Simulation summary

| formula | space group | system | experiment | method | remark | computed bandgap energy [eV] |
|---|---|---|---|---|---|---|
| Ga4Al2SbAs5 | Cm, #8 | - | - | optB88-vdW | - | 0.2 |
| Sc6Al3InN10 | Pm, #6 | - | - | PBE | - | 0.7 |
| Al6Te2SSe3 | - | two-dimensional (2D) nanosheet | - | PBE+D3(BJ) | - | 2.0 |
| ordered Si0.5Ge0.5O2 | Cmmm, #65 | (100) surface, 6.1 Å thick layer | - | PBE0@PBE | - | 5.5 |
| SiGe | Imm2 | (010) surface, 12.9 Å film, hydrogen-capped | Si0.5Ge0.5 (alloy, amorphous): optical gap 1.45 eV (film, hydrogenated a-Si,Ge:H, about 50 at.% Ge, glow discharge, Tauc plot) | HSE06 | - | 1.1 |
| rhombohedral tetraaluminium tricarbide | - | (11-20) surface, 5.0 Å thick layer | bulk Al4C3 (R-3m): band gap 2.3 eV (single crystal, optical absorption) | B3LYP | - | 1.4 |
| InGaAlN3 | P21 | (100) surface, 9.8 Å film | - | r²SCAN | - | 1.7 |
| RhPt | P4/mmm, #123 | (101) surface, 15.8 Å thick layer | - | r²SCAN+SOC | - | 0.0 |
| α-germanium(II) selenide | - | two-dimensional (2D) nanosheet, 2-layer stack | GeSe (Pnma): band gap 1.26 eV (nanostructure, 4 layers, diffuse reflectance) | HSE06@PBE | - | 1.5 |
| Si2GeO6 | C2 | - | - | GW (G₀W₀@PBE) | - | 7.6 |
| rhombohedral BiI3 | R-3 | sheet, 1 layer | BiI3 (6-layer polytype, R-3): band gap 2.8 eV (film, 1 layer, scanning tunnelling spectroscopy) | HSE06 | doubtful: the k-points may have missed a band edge, or a crossing of bands | 3.3 |
| Rh3Te4 | C2/m | - | band gap 0 eV (Cr3S4 type, metallic, no gap) | LDA | - | 0.0 |
| InGaAlP3 | Imm2, #44 | (010) surface, 6.0 Å thick layer | - | HSE06@PBE | - | 1.1 |
| Na2ZnGeO4 | C2221, #20 | - | - | PBEsol+D3 | - | 2.6 |
| BC8 elemental silicon | - | (001) surface, slab thickness 6.7 Å, H-passivated | bulk Si (BC8, Ia-3): band gap 0.03 eV (direct) | HSE06 | - | 1.3 |
| aluminium monoselenide (AlSe) | C2/m, #12 | - | - | optB88-vdW | - | 1.4 |
| TaWMo2 | Cmm2, #35 | - | - | PBE | - | 0.0 |
| MgGeN2 | R3m | - | MgGeN2 (Pna21): band gap 4.28 eV (film, optical transmittance) | r²SCAN | - | 0.6 |
| B1 lead monosulfide | - | - | band gap 0.41 eV (bulk) | r²SCAN | - | 0.7 |
| WSnTe4 | Imma, #74 | (110) surface, 5.6 Å thick layer | - | r²SCAN | - | 0.0 |
| GeSc2Se2Te2 | Imm2, #44 | (100) surface, 8.3 Å thick layer | - | r²SCAN | - | 0.5 |
| chalcopyrite cadmium germanium diarsenide | I-42d, #122 | (110) surface, 16.8 Å thick layer | bulk CdGeAs2 (I-42d): band gap 0.53 eV | HSEsol | - | 1.1 |
| NbMoS3 | P21/m, #11 | - | - | GFN1-xTB (tight binding) | - | 0.0 |
| Cd3Hg3S3Te2Se | P31m | - | - | HSE06 | - | 0.5 |